DFT results

| Compound | Space group | System | Theory | Result | measured |
|---|---|---|---|---|---|
| CaGe4O9 | C2 | - | HSE06 | calculated smallest valence-to-conduction band separation at the same k-point 5.18 eV; calculated energy gap including spin-orbit interaction 5.18 eV; volumetric mass density 4.63 g/cm³; energy relative to competing phases 23 meV per atom | CaGe4O9 (hexagonal): density = 4.61 g/cm³ |
| Bi2OSe2 | P4/nmm | - | rev-vdW-DF2 | volumetric mass density 8.08 g/cm³; energy relative to competing phases 36 meV per atom | - |
| Zn7CdSe8 | F-43m | - | HSE06 | calculated energy gap including spin-orbit interaction 2.13 eV | - |
| Sc2Te | C2/m | (203) slab | r²SCAN+rVV10 | surface energy σ 0.95 J/m^2 | - |
| TaAg3Se4 | P-43m | - | r2SCAN | magnetic moment 0.00 μ_B/atom | - |
| ZrY4N5 | Immm | - | r2SCAN | ΔEf -1.96 eV/atom | - |
| TiN | - | spin polarisation off | r2SCAN | average volume per atom 9.5 Å3/atom | TiN (Fm-3m): volume = 9.49 Å³/atom (diffraction) |
| Pt2YLi3 | C2/m | (10-1) slab | r2SCAN | work function Φ 3.04 eV | - |
| TcNb3In4Bi8O28 | P1 | - | r2SCAN | ΔEf -1.85 eV/atom | - |
| SnCaBa | Pnma | - | HSE06 | calculated smallest valence-to-conduction band separation at the same k-point 0.68 eV; calculated energy gap including spin-orbit interaction 0.56 eV | - |
| murdochite-type MnMg6O8 | - | (100) slab | r2SCAN | energy of adsorption Ead of H bound to an anion -0.50 eV | - |
| MoZn7Hg24Se32 | C2 | - | r²SCAN+rVV10 | magnetic moment 0.00 μ_B/atom | - |
| ZnLi2Ge | F-43m | - | r²SCAN+rVV10 | calculated smallest valence-to-conduction band separation at the same k-point 1.04 eV | - |
| GaMnV6 | Pm-3 | - | r2SCAN | average volume per atom 13.2 Å3/atom | - |
| ScBr3 | R-3 | - | r²SCAN+rVV10 | depth of the hole polaron level 1.48 eV; hole self-trapping energy 0.37 eV; hole polaron hopping barrier 0.096 eV | - |
| In31NiTe16S32 | Cm | - | r²SCAN+rVV10 | G 13 GPa; tensile modulus 33 GPa | - |